Crystal; Space group; System; Functional; Remark; Result; observed
Nb2GaC; R-3m; -; r2SCAN; -; cell volume per atom 14.6 A^3/atom; -
VPtGa; P63/mmc; -; PBEsol; "not the ground state; doubtful"; cell volume per atom 14.1 A^3/atom; -
trigonal InMgTlCl6; P312; -; LAK; doubtful: it includes the strain energy of another functional's geometry; E_f -1.73 eV atom⁻¹; -
delta-AuSn; P63/mmc; +1% uniaxial strain along [0001]; rev-vdW-DF2; without LO-TO splitting; top zone-centre optical mode 145 cm^-1; -
tetragonal InCd2AgS4; I-42m; -3% biaxial strain in the (001) plane; PBEsol; -; computed electronic band gap 0.59 eV; -
Ti3Ni2Ga; P4/mmm; -; vdW-DF-cx; -; E_f -0.42 eV atom⁻¹; -
tetragonal InNbTa2; P4/mmm; -; PBEsol; doubtful; "average Fermi velocity 3.441 10⁵ m/s; intraband plasma energy for polarisation parallel to the c axis 3.165 eV; ρ0λ along c 21.88 10⁻¹⁶ Ω m²"; -
trigonal TiHf2Te6; P-3m1; -2% biaxial strain in the (0001) plane; HSE06+D3(BJ); -; "density of states N(E) averaged over approximately EF ± 0.2 eV 0.264 states/eV per atom; strain energy per atom 7.136 meV/atom; mean in-plane stress (negative in compression) -2.010 GPa"; -
tetragonal AuNi2Pt3; P4/mmm; at 10 GPa; SevenNet-0 (machine-learned potential); -; minimum optical phonon frequency ω_min at the Γ point (imaginary modes negative) 44.42 cm^-1; -
tetragonal CuNa2CsO2; I4/mmm; -; HSE06; -; computed electronic band gap 3.54 eV; -
tetragonal ordered ZnS0.2Se0.8; I4/mmm; -; PBEsol; -; cell volume per atom 17.9 A^3/atom; -
tetragonal NbTiO4; I-4m2; -1% uniaxial strain along [001]; SevenNet-0 (machine-learned potential); -; minimum optical phonon frequency ω_min at the Γ point (imaginary modes negative) 77.31 cm^-1; -
cubic Zn2ZrY; Fm-3m; -; HSE06; without LO-TO splitting; top zone-centre optical mode 189 cm^-1; -
monoclinic ordered Ta0.75Nb0.25As; C2; -; LDA; -; E_f -0.65 eV atom⁻¹; -
trigonal SiC; P3m1; -1.5% biaxial strain in the (11-20) plane; GFN1-xTB (tight binding); -; cell volume per atom 11.0 A^3/atom; unstrained SiC (R3m): volume = 10.34 Å³/atom (diffraction)
BaSnWO6; P312; -; r2SCAN; -; cell volume per atom 15.8 A^3/atom; -
trigonal HfSeTe; P3m1; at 4.5 GPa; r2SCAN+rVV10; -; "cell parameter a 3.763 Å; lattice parameter c 6.154 Å; density 8.471 g cm⁻³; mean nearest-neighbour distance 2.706 Å; shortest Hf–neighbor distance in the first coordination shell 2.636 Å; longest Hf–X distance (X = first-shell neighbor) 2.846 Å"; -
tetragonal Al3CoPt2; P4/mmm; -; r2SCAN; without LO-TO splitting; top zone-centre optical mode 359 cm^-1; -
SrPdPt2O6; Cmmm; +4.5% biaxial strain in the (100) plane, other dimensions held; SOGGA; -; "density of states N(E) averaged over approximately EF ± 0.2 eV 0.350 states/eV per atom; strain energy per atom 55.36 meV/atom; mean in-plane stress (negative in compression) 14.88 GPa"; -
1T-PdSe2; P-3m1; at 1 GPa; r2SCAN+D3(BJ); -; "cell parameter a 3.739 Å; lattice parameter c 4.809 Å; density 7.540 g cm⁻³; mean nearest-neighbour distance 2.517 Å; shortest Pd–neighbor distance in the first coordination shell 2.517 Å; longest Pd–X distance (X = first-shell neighbor) 2.517 Å"; PdSe2 (distorted pyrite-type orthorhombic, Pbca) at ambient pressure: density = 6.77 g/cm³
trigonal GeSi11; P3m1; -; PBEsol; -; bulk modulus B0 92 GPa; -
In5AlN3P3; P3m1; +3.6% shear strain between [0001] and [1-100]; PET-OMat-S (machine-learned potential); -; "strain energy per atom 2.443 meV/atom; shear stress component 1.103 GPa"; -
In5PAs3Sb; Imm2; -; PBEsol; -; E_f -0.15 eV atom⁻¹; -
Ca2MgIn3Zn4; C222; -; HSE06; -; bulk modulus B0 48 GPa; -